Q: What does r2SCAN+rVV10 give for SnGeO3 [P21/c]?
A: The volume is 17.3 Å³ per atom.

Q: What does HSE06 give for strontium zinc oxide (Sr3ZnO4) [Amm2, #38]?
A: The calculated band gap is 3.26 eV.

Q: What does GGA-PBEsol give for the Nb-Co-Zn compound Nb5CoZn4 [P4/mmm, #123] (at the lattice parameters of Hf5CoZn4)?
A: The elastic constant C44 is 59.84 GPa and the largest spin moment on one atom is 1.288 μB.

Task: estimate the PBEsol+D3(BJ) result for Ca2PbCl6 [P-31m].
Answer: bulk modulus 24 GPa

Q: What does HSE06+D3 give for CB4Cl6O [R3m, #160]?
A: The lattice constant a is 11.22 Å, the lattice constant c is 7.609 Å, the density is 1.705 g/cm³, the mean distance to the nearest neighbour is 1.613 Å, the shortest distance from O to its first shell of neighbours is 1.132 Å and the longest distance from O to its first shell of neighbours is 1.132 Å.
As measured, CB4Cl6O (R3m) has a = 11.15, c = 7.586 Å (292 K, diffraction).

Task: estimate the r²SCAN result for the Ni-Rh-Ti compound NiRh2Ti3 [P-3m1, #164].
Answer: density 7.850 g/cm³, mean distance to the nearest neighbour 2.621 Å, lattice constant a 4.330 Å, lattice constant c 5.317 Å and mean distance from the Ti site to its first shell of neighbours 2.787 Å

Task: estimate the OFR2 result for V5Ni [P63/mmc] (+5.4% shear strain between [1-100] and [0001]).
Answer: calculated band gap 0.00 eV

Task: estimate the r²SCAN result for orthorhombic AgAlO2 ((001)-plane biaxial strain: -0.5%).
Answer: longest distance from O to its first shell of neighbours 1.761 Å and strain normal to the (001) plane 0.512 %